- SnPbO2 [Cmc21, no. 36], 1.5 GPa: rVV10 volume 18.1 Å³/atom
- NiIrDy2 [Fm-3m, no. 225], [001] axis strained uniaxially by +0.5%: PET-OMat-S (machine-learned potential) volume 19.7 Å³/atom
- zinc-blende tantalum nitride: GGA-PBEsol volume 13.1 Å³/atom; vs measured: TaN (P6/mmm): volume 11.31 Å³/atom (diffraction)
- SnO2 (tin dioxide) [P6222, no. 180]: rigid-ion Morse (force field) volume 24.0 Å³/atom; vs measured: SnO2 (P42/mnm): volume 11.92 Å³/atom (diffraction)
- PbCo [Pm-3m, no. 221]: LDA volume 16.6 Å³/atom
- TiHfSe4 [Imma]: r²SCAN volume 24.3 Å³/atom
- ScInO3 [P3m1, no. 156], under biaxial strain of +2.4% in the (11-20) plane: r²SCAN volume 12.1 Å³/atom
- D022 TiAl3 [I4/mmm], at 4.5 GPa: LDA volume 14.6 Å³/atom